Simulation summary

Task: estimate the DFT-PBEsol result for intermetallic NiRu (Pmm2).
Answer: calculated bandgap energy 0.00 eV

Task: estimate the SCAN result for Cd₃HgS₄ (cadmium mercury sulfide) (P3m1).
Answer: calculated bandgap energy 0.86 eV

Q: What does DFT-PBEsol give for K3NaTe2O6 (P-3) (-3.6% biaxial strain in the (0001) plane)?
A: The calculated bandgap energy is 3.46 eV.

Q: What does HSEsol give for Sr2TiVO6 (P4/mmm)?
A: The calculated bandgap energy is 0.00 eV.

Q: What does DFT (LDA) give for CdZnS₂ (cadmium zinc sulfide) (P3m1) (ε = -3.6% along [0001], all other strain components zero)?
A: The calculated bandgap energy is 1.69 eV.

Q: What does PBE+D3(BJ) give for InCuH2O2 (P-4m2) (at 2 GPa)?
A: The calculated bandgap energy is 0.00 eV.

Task: estimate the r2SCAN+rVV10 result for GaAl₅As₆ (gallium aluminum arsenide) (Pm).
Answer: calculated bandgap energy 1.74 eV

Task: estimate the DFT-PBEsol result for ZrGe₃O₈ (Cm).
Answer: calculated bandgap energy 2.37 eV

Task: estimate the HSE06@PBE result for monoclinic NaOH (P2₁/m) (-0.8% [001] uniaxial strain).
Answer: calculated bandgap energy 4.61 eV

Q: What does HSEsol give for a nanosheet of Sn₃V₂O₈ (tin vanadium oxide)?
A: The calculated bandgap energy is 3.15 eV.

Task: estimate the PW91 result for YSc₂Ga₂N₅ (yttrium scandium gallium nitride) (Imm2).
Answer: calculated bandgap energy 0.81 eV

Task: estimate the hybrid DFT (HSE06) result for GaSb-I.
Answer: calculated bandgap energy 0.28 eV
In experiments on it, the band gap is 0.68 eV (zinc-blende, direct).

Q: What does hybrid DFT (HSE06) give for Mg₂SnTiO₆ (magnesium tin titanium oxide) (Pmm2)?
A: The calculated bandgap energy is 3.87 eV.

Task: estimate the DFT-PBEsol result for Mg2GeSiN4 (Pc) (+1.5% shear strain between [100] and [010]).
Answer: calculated bandgap energy 3.41 eV

Task: estimate the DFT-PBEsol result for Rb₂O₆BrCl (Cm).
Answer: calculated bandgap energy 3.90 eV

Q: What does GW (G0W0 from PBE) give for 4H-SiC (P63mc) (+0.8% uniaxial strain along [1-100])?
A: The calculated bandgap energy is 3.03 eV.
When SiC (4H, P63mc) is measured, the band gap is 3.28 eV (p-type).

Task: estimate the PBE0@PBE result for CdSnO₃ (cadmium tin oxide) (R32).
Answer: calculated bandgap energy 2.75 eV
As measured, CdSnO3 (Pnma) has an optical gap of 3.0 eV (at an unstated temperature).

Task: estimate the hybrid DFT (HSE06) result for 3R-CuAlO₂.
Answer: calculated bandgap energy 3.34 eV

Q: What does hybrid DFT (HSE06) give for SnGeS₂ (P1)?
A: The calculated bandgap energy is 1.46 eV.

Q: What does HSE06@PBE give for HfZrS₄ (hafnium zirconium sulfide) (P-3m1) (-4.5% [1-100] uniaxial strain)?
A: The calculated bandgap energy is 1.34 eV.

Q: What does revTPSS give for Hf₃ZrO₈ (hafnium zirconium oxide) (I-42m) (at the lattice parameters of Hf₃TiO₈)?
A: The calculated bandgap energy is 4.57 eV.

Task: estimate the RPBE result for CdZnSe2 (R3m) (+3% biaxial strain in the (0001) plane).
Answer: calculated bandgap energy 0.64 eV
In experiments on unstrained CdZnSe2 (alloy, F-43m), the band gap is 2.1 eV (experimental value quoted from Adachi's 2009 compilation).

Task: estimate the PBE0@PBE result for a nanosheet of GeSb₂S₄.
Answer: calculated bandgap energy 1.10 eV

Task: estimate the HSE06@PBE result for Li2NbBiO6 (R-3) (+0.75% biaxial strain in the (0001) plane).
Answer: calculated bandgap energy 2.65 eV